Computed values

Calculations on CsCd2VCl8 (P-1) with r²SCAN+U+rVV10 yield a volume of 27.2 Å³ per atom.

Calculations on PdAuZn4 (C2/m) with r²SCAN yield a volume of 15.6 Å³ per atom.

Calculations on Er6IrI10 (P-1) with r²SCAN+rVV10 yield a volume of 35.8 Å³ per atom.

Calculations on Sr2Pt3AgSn4 (P-4m2) with r²SCAN yield a volume of 23.6 Å³ per atom.

With r²SCAN, we obtain for NiIr2 (Cmcm) a volume of 13.1 Å³ per atom.

With r²SCAN+rVV10, we obtain for CsLuZnSe3 (Cmcm) a volume of 28.7 Å³ per atom.

Calculations on LaAgGa (C2/m) with r²SCAN yield a volume of 23.9 Å³ per atom.

Calculations on KNa3MoO5 (C2/m) with r²SCAN yield a volume of 14.5 Å³ per atom.

In the lab, Na2V3O7 (P31c) shows a volume of 13.60 Å³/atom (diffraction). With r²SCAN+U, we obtain for Na2V3O7 (P-3) a volume of 13.5 Å³ per atom.

When Ag5Cd8 (I-43m) is measured, the volume is 19.00 Å³/atom (diffraction). With r²SCAN, we obtain for Ag5Cd8 (I-43m) a volume of 19.3 Å³ per atom.

With r²SCAN, we obtain for Nb6Mo5Co (Immm) a volume of 16.4 Å³ per atom.

With r²SCAN, we obtain for La2Rh3Ir3B4 (P2/m) a volume of 13.8 Å³ per atom.